DFT results

orthorhombic GaY$_4$N$_5$ (space group Immm) by HSE06 hybrid DFT (remark: without LO-TO splitting) -> highest zone-center phonon 632 cm⁻¹
cubic Laves phase Cr$_2$Nb by PET-OMAD-S (machine-learned potential) -> volume 13.5 Å³ per atom; vs measured: volume 14.13 Å³/atom (diffraction)
orthorhombic bismuth phosphate (BiPO$_4$) (space group Cmcm), at 8 GPa by DFT (PBEsol) (remark: doubtful: two programs disagree under PBEsol) -> static dielectric constant 21.1
Mg4NiRh (space group Cmmm) by HSE06 hybrid DFT -> lowest optical phonon at the zone centre (negative if imaginary) 143.9 cm⁻¹
tetragonal RuW$_2$Ti$_3$ (space group P4/mmm) by HSE06 hybrid DFT -> theoretical band gap 0.00 eV
ZrAuZn4 (space group P6/mmm) by r2SCAN meta-GGA (remark: without LO-TO splitting) -> highest zone-center phonon 223 cm⁻¹
PtAlSi (space group F-43m) by OFR2 -> density of states within about 0.2 eV of the Fermi level 0.323 states/eV per atom, mean Fermi velocity 9.336 10⁵ m/s
monoclinic Zn$_2$CdS$_3$ (space group Cc) by HSE06 hybrid DFT -> density 4.339 g/cm³, mean distance to the nearest neighbour 2.378 Å, lattice constant a 6.821 Å, lattice constant b 11.85 Å, lattice constant c 6.802 Å, β of the conventional cell 109.2 °
rhombohedral RhCe$_2$ (space group R$\bar{3}$m) by AM05+SOC (remark: doubtful: it includes the strain energy of another functional's geometry) -> formation energy -0.33 eV per atom
trigonal Al$_2$GaAs$_3$ (space group P31m) by DFT (PBEsol) -> hole mass (harmonic mean over directions) 0.213 m_e, shear modulus (Hill average) 39.42 GPa, Young's modulus (Hill average) 99.86 GPa, elastic constant C11 129.3 GPa, elastic constant C12 48.57 GPa
MgZn2Te3 (space group Imm2) by optB88-vdW -> theoretical smallest direct gap 1.377 eV
tetragonal Pt$_3$Ir$_5$ (space group P4/mmm) by r2SCAN meta-GGA (remark: without LO-TO splitting) -> highest zone-center phonon 196 cm⁻¹
Ni4N (space group Pm-3m) by DFT-LDA -> volume 9.6 Å³ per atom
VCo (space group Pm-3m) by RPA@PBEsol (remark: doubtful: it includes the strain energy of another functional's geometry) -> formation energy -0.10 eV per atom
monoclinic BiScO$_3$ (space group Cc), +1.5% biaxial strain in the (001) plane by DFT (PBEsol) -> lattice constant a 9.974 Å, lattice constant b 5.869 Å, lattice constant c 9.948 Å, density 7.292 g/cm³, mean distance to the nearest neighbour 2.106 Å, shortest distance from Bi to its first shell of neighbours 2.181 Å
BaCaSr4In2O2 (space group I4/mmm) by DFT (PBEsol) (remark: without LO-TO splitting) -> highest zone-center phonon 302 cm⁻¹
Rb2GaH5 (space group I4mm), on the lattice of Rb2AuH5 by DFT (PBEsol) (remark: doubtful) -> mean electronic relative permittivity 3.015, long-wavelength refractive index (mean over directions) 1.736
monoclinic Nb$_2$InLuO$_8$ (space group Cm) by r2SCAN+D3(BJ)-ATM (remark: doubtful: it includes the strain energy of another functional's geometry) -> formation energy -2.91 eV per atom
orthorhombic Mo$_5$Nb$_3$ (space group Amm2) by r2SCAN+SOC -> volume 16.4 Å³ per atom
cubic cadmium peroxide, -3.6% biaxial strain in the (110) plane by r2SCANh+SOC -> theoretical smallest direct gap 2.892 eV, energy relative to the unstrained cell 17.17 meV/atom, mean in-plane stress, positive in tension -6.122 GPa
ScRhNiZn (space group F-43m) by r2SCAN meta-GGA -> mean Fermi velocity 3.447 10⁵ m/s, Drude plasma energy (mean over directions) 3.756 eV, resistivity times mean free path, ρλ (mean over directions) 13.56 10⁻¹⁶ Ω m²
rhombohedral zinc silicon arsenide (ZnSiAs$_2$) (space group R3m), +2% biaxial strain in the (11-20) plane, other dimensions held by PET-MAD-S 1.6 (machine-learned potential) (remark: without LO-TO splitting) -> highest zone-center phonon 433 cm⁻¹
orthorhombic zirconium digermanide (ZrGe$_2$) (space group Cmcm) by HSE06 hybrid DFT -> theoretical band gap 0.00 eV; vs measured: band gap 0 eV (oC12 (ZrSi2), a metal, no gap)
tetragonal RhNiBaP$_2$ (space group I$\bar{4}$m2) by HSE06 hybrid DFT (remark: without LO-TO splitting) -> highest zone-center phonon 367 cm⁻¹